Calculated properties

With LDA, we obtain for GeSi2N4 (space group R3m) (at 2.5 GPa) a volume of 9 Å³/atom. With PET-OMat-S (machine-learned potential), we obtain for Au2In (space group P6_3/mmc) (at 10 GPa) a volume of 18 Å³/atom. Calculations on NaLaHf2O6 (space group Cmmm) with revPBE yield a volume of 14 Å³/atom. With GGA-PBEsol, we obtain for Au2CuSn3 (space group R-3c) a volume of 21 Å³/atom. With SevenNet-l3i5 (machine-learned potential), we obtain for stannite copper cadmium tin selenide a volume of 25 Å³/atom. When it is measured, the volume is 24.26 Å³/atom (diffraction). Calculations on WIrO6 (space group P4/mmm) with PET-MAD-S 1.6 (machine-learned potential) yield a volume of 13 Å³/atom. With GGA-PBEsol, we obtain for zinc-blende BP (space group F-43m) a volume of 12 Å³/atom. In experiments on it, the volume is 11.77 Å³/atom (diffraction). With GGA-PBEsol, we obtain for Nb4CP3 (space group Pmmm) a volume of 15 Å³/atom. Calculations on SrAl2ZrO6 (space group P4/mmm) with GGA-PBEsol yield a volume of 10 Å³/atom. Calculations on InGa2Sb3 (space group Cm) (Cm atomic arrangement with 44% mixed pairs) with GGA-PBEsol yield a volume of 31 Å³/atom. Calculations on ordered SrZr0.5Ti0.5O3 (space group Amm2) with SevenNet-0+D3(BJ) (machine-learned potential) yield a volume of 14 Å³/atom. With GGA-PBE, we obtain for SiC (silicon carbide) (space group P6_3/mmc) a volume of 8 Å³/atom. As measured, SiC (R3m) has a volume of 10.33 Å³/atom (diffraction). With LDA, we obtain for SnMgS2 (space group P4/mmm) a volume of 21 Å³/atom. With GGA-PBE, we obtain for AgAl5 (space group C2/m) a volume of 17 Å³/atom. Calculations on BC8 silicon (at 4.5 GPa) with r²SCAN yield a volume of 18 Å³/atom. In the lab, Si (Ia-3) at ambient pressure shows a volume of 18.26 Å³/atom (diffraction). Calculations on Mn3Co2O5 (space group R-3m) (-0.75% biaxial strain parallel to (11-20)) with GGA-PBE yield a volume of 10 Å³/atom.